First-principles data

- RhCoNiAl3 [P4mm], (110) surface, 4.1 Å film: PBEsol mean NN distance 2.453 Å, height difference between the highest and lowest nuclei in the film 2.237 Å, smallest interatomic separation 2.428 Å
- LaNi$_{2}$Ga [P6$_{3}$/mmc], (10$\bar{1}$0)-oriented surface, thickness t = 7.2 Å: r2SCAN+rVV10 WF 3.39 eV
- PdN2O6 [P21/c], sheet, 1 layer: LDA CBM depth below vacuum 5.75 eV
- ordered Ba$_{0.5}$Sr$_{0.5}$AuSn [Imm2]: PET-MAD-S 1.6 (machine-learned potential) (remark: doubtful: the cell and its end members may not have kept one structure) BaAuSn–SrAuSn mixing energy (P63/mmc endmembers as reference) 8.868 meV/atom
- 4H-SiC [P63mc], Ni substituting for Si (site 2 of 2), 1 in 16: LDA (remark: doubtful: the moment doesn't fit the electron count, so bands are partly filled on this k-mesh) total magnetization of the cell 0.812 Bohr magnetons, largest local spin magnetic moment μ$_{spin}$ 0.362 Bohr magnetons
- TiNbRu$_{2}$ [P4/mmm], (110)-oriented surface, thickness t = 6.5 Å: GAM (remark: doubtful) density of states N(E) averaged over approximately E$_{F}$ ± 0.2 eV 0.865 states/eV per atom
- CdZn4Se2Te3 [Cm]: DD-r2SCANH calculated max. energy gap near E$_{F}$ 2.071 eV, calculated ε(lowest unoccupied) − ε(highest occupied) 2.071 eV
- Sn$_{2}$CN$_{2}$O [Pccn], Cl at the O position ($\mathrm{Cl_{O}}$), 1 out of 8: r²SCAN unit-cell edge length a 5.536 Å, unit cell dimension b 13.65 Å, cell parameter along the c axis 5.728 Å, average nearest-neighbor distance at the 4-coordinate dopant site 2.833 Å, atomic volume change ΔΩ/Ω$_{0}$ 5.415 %
- Y$_{4}$CoIrPd [P2/m]: HISS calculated band-gap energy 0.00 eV
- tetragonal zirconium(IV) oxide: HSE06 unit-cell edge length a 3.588 Å, cell parameter along the c axis 5.200 Å, density 6.111 g cm⁻³, mean NN distance 2.069 Å, average distance between Zr and its 4 nearest neighbours 2.069 Å [measured: a = 3.596, c = 5.177 Å (diffraction), density 6.1 g/cm³ (tetragonal, high-temperature form)]
- Cu$_{4}$As [I4/m], (110)-oriented surface, thickness t = 4.1 Å: PBEsol surface energy σ 1.78 J/m²
- Mg$_{5}$Sb [Cmmm], Sn at the Mg position ($\mathrm{Sn_{Mg}}$) (site 2 of 3), 1 out of 30: r2SCAN+rVV10 (remark: doubtful: it includes the strain energy of another functional's geometry) substitution energy E$_{sub}$ -0.15 eV
- HfCoSi$_{3}$ [Cmmm], (100)-oriented surface, thickness t = 7.6 Å: HSE06 WF 4.68 eV
- WNi14Ga [P4/mmm], neutral Ni vacancy (site 2 of 5), 32-atom cell: r²SCAN density of states N(E) averaged over approximately E$_{F}$ ± 0.4 eV 0.911 states/eV per atom, near-E$_{F}$ spin polarization -59.10 %, total magnetization of the cell 11.98 Bohr magnetons, largest local spin magnetic moment μ$_{spin}$ 0.973 Bohr magnetons
- indium orthoniobate [P2/c], Se at the In position ($\mathrm{Se_{In}}$), 1 out of 4: r²SCAN (remark: doubtful: the result may have an error that comes from the set-up or the analysis) largest local spin magnetic moment μ$_{spin}$ 0.246 Bohr magnetons
- LaGaAl3 [I4mm], (100) surface, 6.4 Å film: LDA density of states N(E) averaged over approximately E$_{F}$ ± 0.2 eV 0.350 states/eV per atom
- La2Ni3Si2 [C2/m], (001) surface, 5.9 Å film: HSE12 WF 3.44 eV
- Zr$_{3}$CoNi$_{2}$Al$_{3}$ [P$\bar{6}$2m]: HISS density of states N(E) averaged over approximately E$_{F}$ ± 0.4 eV 0.414 states/eV per atom
- Mg$_{6}$In$_{2}$N [P4/mmm], Sn at the In position ($\mathrm{Sn_{In}}$), 1 out of 8: r²SCAN unit-cell edge length a 4.403 Å, cell parameter along the c axis 8.846 Å, average nearest-neighbor distance at the 12-coordinate dopant site 3.119 Å, atomic volume change ΔΩ/Ω$_{0}$ 0.114 %
- Ru$_{2}$BiO$_{6}$ [P$\bar{3}$1m], neutral Ru vacancy defect ($\mathrm{Vac_{Ru}}$), 27 atoms/cell: LDA density of states N(E) averaged over approximately E$_{F}$ ± 0.4 eV 0.653 states/eV per atom
- Rh14CuAl [P4/mmm], neutral Rh vacancy (site 1 of 5), 32-atom cell: LDA density of states N(E) averaged over approximately E$_{F}$ ± 0.4 eV 1.304 states/eV per atom
- Ir$_{4}$RhAl$_{5}$ [P4/mmm], (110)-oriented surface, thickness t = 8.5 Å: PET-OMat-S (machine-learned potential) surface energy σ 1.82 J/m²
- LaNi$_{2}$Zn$_{5}$ [Immm], (010)-oriented surface, thickness t = 10.8 Å: r²SCAN surface energy σ 1.25 J/m²
- Ba$_{3}$AlSn$_{2}$O$_{9}$ [P$\bar{3}$m1], neutral Sn vacancy defect ($\mathrm{Vac_{Sn}}$), 30-atom supercell, referenced to the pure elements: PET-OMat-S (machine-learned potential) formation enthalpy 8.62 eV